Within r²SCAN, ScTi4N5 in R-3m is found to have a ρ of 5.19 g/cm3, an energy relative to competing phases of 2 meV/atom, a cohesive energy Ec of 6.66 eV per atom and an electronic DOS g(EF) of 0.38 per eV per atom.
Within r²SCAN+rVV10, Rb6Au2Se in R-3m is found to have a ΔEf of -0.41 eV per atom.
Within r²SCAN, Ti3Mo2Si3 in Amm2 (remark: the magnetic order is undecided) is found to have a maximum atomic magnetic moment μ_max of 0.13 μ_B, a Js of 0.04 T and a Fermi-level spin polarization magnitude of 3 %.
rucklidgeite (PbBi2Te4) in R-3m was studied in HSE06 with spin-orbit coupling, where its calculated band-gap energy equals 0.16 eV. As measured, PbBi2Te4 (R-3m) has a band gap of 0.23 eV (an indirect gap, at 17 K, by angle-resolved photoemission, on a single crystal).